How well do first-principles methods describe HfFeGe (P-62m)?

### Lattice constant c
| source | value | notes |
|---|---|---|
| DFT (PBE) | 3.576 Å | calculated |
| DFT (PBEsol) | 3.676 Å | calculated |
| expt. | 3.733 Å | Guinier powder X-ray diffraction |
| expt. | 3.721 Å | ZrNiAl type, X-ray diffraction |
| expt. | 3.725 Å | single crystal, single-crystal X-ray diffraction |

### Lattice constant a
| source | value | notes |
|---|---|---|
| DFT (PBE) | 6.682 Å | calculated |
| DFT (PBEsol) | 6.438 Å | calculated |
| expt. | 6.558 Å | ZrNiAl type, X-ray diffraction |
| expt. | 6.57 Å | Guinier powder X-ray diffraction |
| expt. | 6.56 Å | single crystal, single-crystal X-ray diffraction |